Computed values

| formula | symmetry | case | theory | remark | result | measured |
|---|---|---|---|---|---|---|
| Sn3S4 | No. 12 | interstitial sodium atom (Na_i) | a hydrogen-like model (on r²SCAN+rVV10's band mass) | a hydrogen-like estimate | defect's donor level, below the conduction-band bottom 0.00 eV; defect's deepest level, from the nearer band edge 0.00 eV | - |
| Ag2ZnSiS4 | Pc | - | derived from a search for surface states (r²SCAN) | - | share of the crystal's semilocal gap that the face keeps 97 % | - |
| HgMoN2 | No. 194 | - | r²SCAN+rVV10 | - | net moment 0.00 μB per atom | - |
| Sr16AgCo7Te8O48 | No. 2 | - | r²SCAN+U | the magnetic order is undecided | largest atomic moment 2.61 μB; magnetisation 0.02 T; lead of parallel spins over the best other order -14 meV per magnetic atom | - |
| SbAs3Te6 | No. 8 | neutral vacancy on the tellurium sublattice (V_Te) | r²SCAN+rVV10 | - | change of the net moment by a vacancy 0.00 μB | - |
| Co2BeB2 | No. 127 | - | DFT (r2SCAN) | - | net moment 0.36 μB per atom | - |
| LaPd2Si2 | No. 139 | (103) surface plane | the study of adsorption in HSE06+D4 (starting from r²SCAN's structures) | - | adsorption energy of H by HSE06+D4 -0.67 eV; adsorption energy of CO by HSE06+D4 -1.45 eV; adsorption energy of H less that of CO by HSE06+D4 0.79 eV | - |
| Ba23Sr8AgO32 | No. 123 | - | r²SCAN0 | the magnetic order is undecided | largest atomic moment 0.36 μB; magnetisation 0.01 T | - |
| Sc3C4 | No. 128 | interstitial chlorine atom (Cl_i) | DFT (r2SCAN) | - | change of the cell's net moment with one Cl atom added 0.00 μB | - |
| CaPd3O4 | Pm-3n | neutral O vacancy | r²SCAN with the RPA's correction | - | energy of a vacancy of O with the RPA's correction 3.40 eV | - |
| La5Ge4 | Pnma | - | DFT (r2SCAN) | - | volume 29.0 Å³ per atom | volume = 28.46 Å³/atom (diffraction) |
| LaRhIn5 | No. 123 | (112) surface plane | RPBE | - | adsorption energy of whole N2 in RPBE -0.19 eV | - |
| Zr3PtC | No. 63 | - | DFT (r2SCAN) | - | net moment 0.00 μB per atom | - |
| Pr4Al3Si | No. 25 | - | DFT (r2SCAN) | - | shear modulus 33 GPa; Young's modulus 83 GPa | - |
| Ru4Ir3 | No. 176 | - | DFT (r2SCAN) | - | shear modulus 183 GPa; Young's modulus 469 GPa | - |
| B1 BaO | - | - | DFT (r2SCAN) | - | density 5.98 g/cm³; cohesive energy 5.20 eV/atom | density = 5.992 g/cm³ (rock salt, 298 K, X-ray density), cohesive energy = 5.09 eV per atom |
| Hf2Se3S3 | Pm | - | optB88-vdW | - | energy of formation -1.14 eV per atom | - |
| Sr2Ni2Si | No. 166 | - | r²SCAN+rVV10 | - | energy of formation -0.37 eV per atom | - |
| Al2(SeO4)3 | No. 148 | - | hybrid DFT (HSE06) | - | theoretical band gap 5.80 eV | - |
| Zr4TiSiSb2 | No. 140 | (210) surface plane | r²SCAN+rVV10 | - | surface energy 1.91 J/m² | - |
| Cu11In9 | P2/m | (310) surface | DFT (r2SCAN) | - | work function 4.45 eV | - |
| ZnP | No. 61 | - | DFT (r2SCAN) | - | theoretical band gap 1.07 eV | - |
| TiTcN2 | No. 59 | - | DFT (r2SCAN) | - | energy of formation -0.84 eV per atom | - |
| P4O6 | No. 11 | - | derived from HSE06, and from the study of self-trapping (r²SCAN+rVV10, with the carrier's self-interaction removed), with any spin-orbit correction | - | theoretical band gap, with any spin-orbit shift, less the depth of the self-trapped hole's level 2.52 eV | - |